First-principles data

crystal  space group  system  observed  theory  remark  result
KNbO3  R-3  -  -  rev-vdW-DF2  -  computed band gap E$_g$ 3.92 eV
Pd$_2$Pt$_6$In  Imm2  -  -  PBEsol  -  volume 15.3 A^3/atom
LiCdInSe3  Cm  (010) surface, 4.2 Å film  -  vdW-DF-C09  -  ionization energy 6.11 eV
Y3Au4Ga2  C2/m  (110) surface, 8.2 Å film  -  r2SCAN  -  computed band gap E$_g$ 0.00 eV
Y$_2$Cu$_2$O$_5$  C2/m  (010) slab, slab thickness = 3.9 Å  -  MS-B86bl  -  CBM depth below vacuum 4.11 eV
Co$_2$As$_2$O$_7$  P1  neutral missing As atom (V$_\text{As}$) (site 1 of 2), 33-atom supercell  -  PBEsol  not the ground state  cell spin magnetic moment 19 Bohr magnetons; maximum spin magnetic moment on a single atom 2.759 Bohr magnetons
Rb$_4$K$_4$Ag$_4$As$_3$P  Cm  -  -  PET-OMAD-S+D3(BJ) (machine-learned potential)  -  v$_t$ (polycrystal) 1.791 km s⁻¹; elastic-constant Debye temperature T$_D$ 196.1 K
half-Heusler ScPtSn  -  -  ScPtSn (P-62c): volume = 19.13 Å³/atom (diffraction)  PET-OMat-S (machine-learned potential)  -  volume 22.2 A^3/atom
GeAs2Te4  R-3m  Tl substituting for Ge, 1 in 4  -  LDA  -  computed maximum gap around the Fermi energy 0.229 eV; computed HOMO-LUMO energy gap ΔE$_{HL}$ 0.000 eV
Fe5Si  P4/mmm  -  -  LDA  -  N(E) within ~0.2 eV of E$_F$ 0.770 states/eV per atom; spin polarisation of the electronic states near the Fermi level -51.93 %; maximum spin magnetic moment on a single atom 2.601 Bohr magnetons
La5Ge2Te  Fmmm  neutral Ge vacancy (site 1 of 2), 32-atom cell  -  r2SCAN  -  N(E) within ~0.4 eV of E$_F$ 1.124 states/eV per atom
MgY2Cu2  P4/mbm  -  -  HSE06  -  N(E) within ~0.4 eV of E$_F$ 0.744 states/eV per atom
NaAgC$_2$  P4/mmm  (110) slab, slab thickness = 10.5 Å  -  PBEsol+D3  -  computed band gap E$_g$ 1.75 eV
ZrAuZn$_2$  F-43m  substitutional Ni impurity at the Zn site (Ni$_\text{Zn}$) (next to 4 Au and 4 Zn), substituted fraction x = 1/16  -  HSE06  -  N(E) within ~0.4 eV of E$_F$ 0.234 states/eV per atom
Ca$_2$Rh$_3$Zn  R-3m  neutral missing Rh atom (V$_\text{Rh}$), 24-atom supercell  -  r²SCAN+SOC  -  N(E) within ~0.4 eV of E$_F$ 0.696 states/eV per atom
L12 PtNi$_3$  -  (311) slab, slab thickness = 6.5 Å  -  HISS  doubtful: it includes the strain energy of another functional's geometry  surface energy 1.45 J/m^2